First-principles data

r2SCAN run on orthorhombic YLaO3 finished: clamped-ion permittivity ε∞ computed with the r2SCAN functional = 4.25
r2SCAN run on NaBaAlF6 (P42/mmc) finished: clamped-ion permittivity ε∞ computed with the r2SCAN functional = 1.99
r2SCAN run on Hf2TeO6 (P21/c, no. 14) finished: clamped-ion permittivity ε∞ computed with the r2SCAN functional = 4.75
r2SCAN run on Si2O3(OH)2·2H2O (Cc, no. 9) finished: clamped-ion permittivity ε∞ computed with the r2SCAN functional = 1.95
r2SCAN run on M'-LuTaO4 (P2/c) finished: clamped-ion permittivity ε∞ computed with the r2SCAN functional = 4.40 [expt.: electronic permittivity = 4.18 (M'-type fergusonite, P2/a, ceramic, 300 K, infrared reflectivity fit)]
r2SCAN run on Mg2ScTaO6 (R3) finished: clamped-ion permittivity ε∞ computed with the r2SCAN functional = 4.00
r2SCAN run on AgSrAs (P63/mmc, no. 194) finished: clamped-ion permittivity ε∞ computed with the r2SCAN functional = 15.99
r2SCAN run on NaGe2N3 (Cmc21) finished: clamped-ion permittivity ε∞ computed with the r2SCAN functional = 4.67
r2SCAN run on BiAlO3 (Cm) finished: clamped-ion permittivity ε∞ computed with the r2SCAN functional = 5.23
r2SCAN run on Na3As (Fm-3m, no. 225) finished: clamped-ion permittivity ε∞ computed with the r2SCAN functional = 7.63
r2SCAN run on TaI2Cl2 (Immm) finished: clamped-ion permittivity ε∞ computed with the r2SCAN functional = 5.27
r2SCAN run on Cd3SiO5 (P4/nmm, no. 129) finished: clamped-ion permittivity ε∞ computed with the r2SCAN functional = 4.03
r2SCAN run on Ca2ZnH6 (Fm-3m) finished: clamped-ion permittivity ε∞ computed with the r2SCAN functional = 5.64
r2SCAN run on MgLi2SiSe4 (I-4, no. 82) finished: clamped-ion permittivity ε∞ computed with the r2SCAN functional = 4.49
r2SCAN run on AlInLa2O6 (R-3, no. 148) finished: clamped-ion permittivity ε∞ computed with the r2SCAN functional = 4.42
r2SCAN run on LaHCl2 (P63/mmc, no. 194) finished: clamped-ion permittivity ε∞ computed with the r2SCAN functional = 3.24
r2SCAN run on YbClF (P4/nmm, no. 129) finished: clamped-ion permittivity ε∞ computed with the r2SCAN functional = 3.64
r2SCAN run on CuKO (I4/mmm, no. 139) finished: clamped-ion permittivity ε∞ computed with the r2SCAN functional = 3.67
r2SCAN run on chalcopyrite MgGeP2 finished: clamped-ion permittivity ε∞ computed with the r2SCAN functional = 8.36
r2SCAN run on Pb2BrCl3 (Pmc21, no. 26) finished: clamped-ion permittivity ε∞ computed with the r2SCAN functional = 4.33
r2SCAN run on K4ZnP2 (R-3m) finished: clamped-ion permittivity ε∞ computed with the r2SCAN functional = 4.24
r2SCAN run on GaLiO2 (P41212, no. 92) finished: clamped-ion permittivity ε∞ computed with the r2SCAN functional = 3.03 [expt.: GaLiO2 (Pna21): electronic permittivity = 2.9 (along b, spectroscopic ellipsometry)]
r2SCAN run on AlGa4As5 (I-4, no. 82) finished: clamped-ion permittivity ε∞ computed with the r2SCAN functional = 10.78
r2SCAN run on BaSO4 (I41/amd, no. 141) finished: clamped-ion permittivity ε∞ computed with the r2SCAN functional = 2.78